Computed values

Q: What does DFT-r2SCAN give for RuIr in P3m1, #156?
A: The density of states within about 0.2 eV of the Fermi energy is 0.846 states/eV per atom, the Drude ħω_p (rms average over x, y and z) is 8.767 eV, the in-plane Drude plasma frequency is 9.547 eV, the Drude plasma energy ħω_p along the c axis is 6.949 eV, the ρ × λ (directional average) is 4.772 10⁻¹⁶ Ω m² and the basal-plane ρλ is 4.003 10⁻¹⁶ Ω m².

Task: estimate the DFT-r2SCAN result for CaF2-type nickel disilicide (+2.4% biaxial strain in the (111) plane).
Answer: density of states within about 0.2 eV of the Fermi energy 0.286 states/eV per atom, mean Fermi velocity ⟨vF⟩ 6.576 10⁵ m/s, Drude ħω_p (rms average over x, y and z) 5.482 eV, in-plane Drude plasma frequency 5.631 eV, Drude plasma energy ħω_p along the c axis 5.172 eV and ρ × λ (directional average) 13.30 10⁻¹⁶ Ω m²
In the lab, unstrained NiSi2 (Fm-3m) shows a plasma energy of 4.6 eV (Drude fit to optical constants). In the lab, unstrained NiSi2 (Fm-3m) shows a plasma energy of 4.6 eV.

Q: What does DFT (LDA) give for Ti2ZnGe in I4/mmm, #139?
A: The density of states within about 0.2 eV of the Fermi energy is 0.673 states/eV per atom and the mean Fermi velocity ⟨vF⟩ is 3.498 10⁵ m/s.

Task: estimate the DFT (LDA) result for LaAuGe2 in R-3m, #166.
Answer: density of states within about 0.2 eV of the Fermi energy 0.236 states/eV per atom and mean Fermi velocity ⟨vF⟩ 5.523 10⁵ m/s

Q: What does DFT (LDA) give for Mo2RhPt in Pmmm?
A: The density of states within about 0.2 eV of the Fermi energy is 0.716 states/eV per atom and the mean Fermi velocity ⟨vF⟩ is 4.411 10⁵ m/s.

Q: What does WC give for TiV2Au in F-43m, #216?
A: The density of states within about 0.2 eV of the Fermi energy is 1.281 states/eV per atom and the mean Fermi velocity ⟨vF⟩ is 2.150 10⁵ m/s.

Q: What does DFT-PBEsol give for Zr3VC2N2 in P-6m2, #187?
A: The density of states within about 0.2 eV of the Fermi energy is 0.374 states/eV per atom, the VRH shear modulus G is 149.5 GPa, the Hill Young's modulus EH is 377.8 GPa, the c11 is 473.9 GPa, the c12 is 141.0 GPa and the c13 is 185.0 GPa.

Q: What does DFT-HSE06 give for Sc5Ru in C2/m, #12?
A: The density of states within about 0.2 eV of the Fermi energy is 0.744 states/eV per atom.

Task: estimate the DFT-r2SCAN result for SrLaAg2Sb2 in P-3m1, #164.
Answer: density of states within about 0.2 eV of the Fermi energy 0.356 states/eV per atom

Task: estimate the rVV10 result for Ni5SbTe2 in I4/mmm, #139 (at 2 GPa).
Answer: density of states within about 0.2 eV of the Fermi energy 0.775 states/eV per atom

Q: What does DFT (LDA) give for Ga2AlP2As in P-3m1, #164 (on the lattice of In2AlP2As)?
A: The density of states within about 0.2 eV of the Fermi energy is 0.509 states/eV per atom.

Task: estimate the vdW-DF-cx result for corundum divanadium trioxide in R-3c, #167 (-2% biaxial strain in the (10-10) plane).
Answer: density of states within about 0.2 eV of the Fermi energy 0.367 states/eV per atom, near-EF spin polarization 36.60 % and maximum spin magnetic moment on a single atom 0.960 μ_B
Experimentally, unstrained V2O3 (R-3c) has an ordered moment of 1.2 μB (for V).

Q: What does TM give for L10 CoPt in P4/mmm, #123 (+2% uniaxial strain along [001])?
A: The density of states within about 0.2 eV of the Fermi energy is 0.831 states/eV per atom, the mean Fermi velocity ⟨vF⟩ is 4.471 10⁵ m/s, the near-EF spin polarization is -55.05 %, the maximum spin magnetic moment on a single atom is 1.962 μ_B, the E_strained − E_unstrained is 3.508 meV per atom and the applied uniaxial stress (σ > 0 for tension) is 4.498 GPa.
In the lab, CoPt (P4/mmm) shows an ordered moment of 1.7 μB (for Co, on a powder).

Q: What does DFT-HSE06 give for LaTi2Ge4 in I4/mmm, #139?
A: The density of states within about 0.2 eV of the Fermi energy is 0.314 states/eV per atom.

Q: What does DFT-r2SCAN give for HgSnSe in Cmme (+2% biaxial strain in the (001) plane)?
A: The density of states within about 0.2 eV of the Fermi energy is 0.110 states/eV per atom.

Q: What does AM05 give for Co2Ga3 in P-3m1, #164?
A: The density of states within about 0.2 eV of the Fermi energy is 0.821 states/eV per atom.

Task: estimate the rVV10 result for ScTiO in P4/nmm, #129.
Answer: density of states within about 0.2 eV of the Fermi energy 0.805 states/eV per atom, VRH shear modulus G 76.42 GPa, Hill Young's modulus EH 195.4 GPa, c11 232.8 GPa, c12 96.09 GPa and c13 116.9 GPa

Q: What does DFT-PBEsol give for Heusler ScPd2Sn?
A: The density of states within about 0.2 eV of the Fermi energy is 0.482 states/eV per atom, the mean Fermi velocity ⟨vF⟩ is 4.939 10⁵ m/s, the Drude ħω_p (rms average over x, y and z) is 4.364 eV and the ρ × λ (directional average) is 14.17 10⁻¹⁶ Ω m².

Q: What does DFT-r2SCAN give for SrHfCuAs2 in I-4m2?
A: The density of states within about 0.2 eV of the Fermi energy is 0.599 states/eV per atom.

Q: What does WC give for RhNi2Al3 in P-3m1, #164?
A: The density of states within about 0.2 eV of the Fermi energy is 0.551 states/eV per atom.

Q: What does r2SCAN+SOC give for Pd3Cu2In in P-6m2, #187?
A: The density of states within about 0.2 eV of the Fermi energy is 0.893 states/eV per atom.

Q: What does DFT-HSE06 give for NbRh5 in Cmmm, #65 (+2.4% biaxial strain in the (001) plane)?
A: The density of states within about 0.2 eV of the Fermi energy is 0.521 states/eV per atom, the E_strained − E_unstrained is 21.83 meV per atom and the mean in-plane normal stress in the tension-positive convention is 9.990 GPa.

Q: What does vdW-DF3-opt1 give for CSi7 in R3, #146?
A: The density of states within about 0.2 eV of the Fermi energy is 0.124 states/eV per atom.

Q: What does WC give for Pd2AuZn3 in P4/mmm, #123?
A: The density of states within about 0.2 eV of the Fermi energy is 0.270 states/eV per atom.

Task: estimate the DFT-HSE06 result for zirconium dialuminide (ZrAl2) in P6/mmm, #191.
Answer: density of states within about 0.2 eV of the Fermi energy 0.315 states/eV per atom

Q: What does HSEsol+SOC give for La2AgAuIn2Ga4 in C2, #5?
A: The density of states within about 0.2 eV of the Fermi energy is 0.245 states/eV per atom.

Q: What does optB88-vdW give for Mo3CuAl2 in Pm (on the lattice of Ti3CuAl2)?
A: The density of states within about 0.2 eV of the Fermi energy is 0.742 states/eV per atom.

Task: estimate the DFT-HSE06 result for EuPtAgGe2 in I-4m2 (remark: not the ground state).
Answer: density of states within about 0.2 eV of the Fermi energy 0.391 states/eV per atom, near-EF spin polarization -2.59 %, VRH shear modulus G 37.58 GPa, Hill Young's modulus EH 98.54 GPa, c11 144.7 GPa and c12 37.93 GPa

Task: estimate the MS2 result for ScPd2Cu in P4/mmm, #123.
Answer: density of states within about 0.2 eV of the Fermi energy 0.302 states/eV per atom and mean Fermi velocity ⟨vF⟩ 3.012 10⁵ m/s

Q: What does DFT-r2SCAN give for ScMo2Al4 in I4/mmm, #139?
A: The density of states within about 0.2 eV of the Fermi energy is 0.458 states/eV per atom.

Q: What does HISS give for Pd2AsTe in P-6m2, #187?
A: The density of states within about 0.2 eV of the Fermi energy is 0.441 states/eV per atom and the mean Fermi velocity ⟨vF⟩ is 6.921 10⁵ m/s.

Task: estimate the vdW-DF-cx result for Hf2NbCN2 in I4mm, #107.
Answer: density of states within about 0.2 eV of the Fermi energy 0.296 states/eV per atom